Computed values

| Crystal | System | Functional | Remark | Highest Γ-point phonon frequency [1/cm] | expt. |
|---|---|---|---|---|---|
| h-BN-type MgO | at a pressure of 2 GPa | DFT (PBEsol) | without LO-TO splitting | 548 | MgO (rocksalt, Fm-3m) at ambient pressure: highest zone-centre phonon 396 cm⁻¹ (single crystal, 300 K, infrared spectroscopic ellipsometry) |